{"formula": "Co6PtNi", "sg": "P-6m2", "xc": "MACE-MPA-0 (machine-learned potential)", "formation energy [eV per atom]": -0.03}
{"formula": "ZrGaIn7Se7", "sg": "#156", "xc": "r2SCAN+rVV10", "formation energy [eV per atom]": -0.52}
{"formula": "In2TeSe", "sg": "#156", "xc": "DFT-LDA", "formation energy [eV per atom]": -0.37}
{"formula": "filled skutterudite CaOs4Sb12", "sg": "Im-3", "xc": "PET-OMAD-S (machine-learned potential)", "formation energy [eV per atom]": -0.11}
{"formula": "rutile-type tantalum dioxide", "xc": "DFT (PBE)", "formation energy [eV per atom]": -2.64}
{"formula": "GaIn5N6", "sg": "#157", "xc": "DFT (PBEsol)", "formation energy [eV per atom]": -0.08}
{"formula": "As2SbTe3", "sg": "P3m1", "xc": "vdW-DF-C09", "remark": "doubtful: it includes the strain energy of another functional's geometry", "formation energy [eV per atom]": -0.04}
{"formula": "MgZn2-type Mg2Yb", "xc": "MACE-MPA-0 (machine-learned potential)", "formation energy [eV per atom]": -0.09, "expt.": "formation enthalpy -41 kJ/mol (by high-temperature drop calorimetry)"}